Calculated properties

[DFT (PBE)] tetragonal SiWO₅ (No. 107), under an applied pressure of 3 GPa: unit-cell edge length a = 4.937 Å, c lattice constant = 8.498 Å, volumetric mass density = 4.682 g/cm³, average nearest-neighbor distance ⟨dNN⟩ = 1.716 Å
[DFT (PBEsol)] orthorhombic ordered FeGe₁.₅Si₀.₅ (No. 42): longest Ge–neighbour distance in the first coordination sphere = 3.113 Å
[PET-OMAD-S+D3(BJ) (machine-learned potential)] trigonal ordered In₀.₁₂₅Ga₀.₈₇₅Se₀.₈₇₅S₀.₁₂₅ (No. 156), +0.75% shear deformation between [11̄00] and [0001]: E_strained − E_unstrained = 0.046 meV/atom, shearing stress (τ) = 0.087 GPa
[DFT (PBEsol)] tetragonal ordered Sn₀.₅Si₀.₅O₂ (No. 119): G_VRH = 72.04 GPa, modulus of elasticity (Hill average) = 191.7 GPa, C11 = 300.8 GPa, C12 = 115.7 GPa, C13 = 144.8 GPa
[DFT (LDA)] monoclinic Sn₃Ge₄SeTe₆ (No. 8), under biaxial strain of -2% in the (001) plane: calculated minimum direct band gap = 0.371 eV
[SCAN] trigonal Al₃As₂Sb (No. 156): C13 = 34.21 GPa, C33 = 138.4 GPa, C44 = 35.18 GPa, Voigt-Reuss-Hill Poisson ratio ν_VRH = 0.254, empirically estimated Vickers hardness = 6.007 GPa, polycrystalline longitudinal elastic wave velocity vl = 5.550 km/s
[HSE06@PBE] rhombohedral SnSb₂O₆ (No. 146), ε_[112̄0] = +0.5%, uniaxial: calculated minimum direct band gap = 3.094 eV
[DFT (PBE)] hexagonal Re₃Bi₂S₃ (No. 189): calculated energy band gap = 0.00 eV
[HSE06@PBE] monoclinic BaSnS₂ (No. 14): calculated energy band gap = 2.34 eV [expt.: band gap 2.4 eV (monoclinic)]
[DFT (PBEsol)] rhombohedral B₂NP (No. 160): volume = 8.7 Å3/atom
[PET-MAD-S 1.6 (machine-learned potential)] hexagonal PtPb: volume = 22.5 Å3/atom [expt.: volume 21.49 Å³/atom (diffraction)]
[DFT (PBEsol)] monoclinic CaYbMg₄Bi₄ (No. 12): average distance from the Ca site to its 6 nearest neighbors = 3.258 Å
[PET-MAD-S 1.6+D3(BJ) (machine-learned potential)] trigonal TiSnSe₄ (No. 156), ε_[0001] = +0.75%, uniaxial: lowest q = 0 optical phonon frequency ν_opt (minus sign if imaginary) = 19.82 1/cm
[DFT (r2SCAN)] CoNi3Ge2Si2 (Pm) (remark: doubtful: it includes the strain energy of another functional's geometry): formation enthalpy = -0.35 eV/atom
[DFT (PBEsol)] trigonal ordered GaP₀.₅As₀.₅ (No. 156), at the lattice parameters of Al₂PAs: average nearest-neighbor distance ⟨dNN⟩ = 2.393 Å, average distance from the Ga site to its 4 nearest neighbors = 2.414 Å
[PBE+D3(BJ)] trigonal GaSbI (No. 164): unit-cell edge length a = 4.236 Å, c lattice constant = 11.17 Å, volumetric mass density = 6.092 g/cm³, average nearest-neighbor distance ⟨dNN⟩ = 2.922 Å
[PET-OMAD-S (machine-learned potential)] Cu3AsP2Cl2 (Fmm2): formation enthalpy = -0.08 eV/atom
[DFT (PBEsol)] hexagonal Zr₂P₂S (No. 194): D(EF) = 0.060 states/eV per atom
[r2SCAN+rVV10] TiSnS4 (P2/m), at 4 GPa: calculated energy band gap = 0.00 eV
[LAK] tetragonal BiLuAl₂O₆ (No. 121), under an applied pressure of 4 GPa (remark: doubtful): orientationally averaged effective hole mass (harmonic average) = 1.387 m_e
[PBE0] cubic YN (No. 225), at the lattice parameters of LaN: calculated energy band gap = 2.04 eV
[GW (G0W0 from PBEsol)] epsilon-FeSi, ε_[111] = +0.8%, uniaxial (remark: doubtful: the gap is so narrow that the bands may be crossed or inverted): calculated energy band gap = 0.14 eV [expt.: unstrained FeSi (B20 cubic chiral, P213): band gap 0.06 eV (single crystal, electrical resistivity)]
[r2SCANh] rhombohedral LuIn₂GaO₆ (No. 146), at the lattice parameters of ScIn₂GaO₆: calculated energy band gap = 4.11 eV
[DFT (PBEsol)] triclinic YLaSiGeO₇ (No. 1), under biaxial strain of +1.2% in the (010) plane: CBM effective mass = 0.50 m_e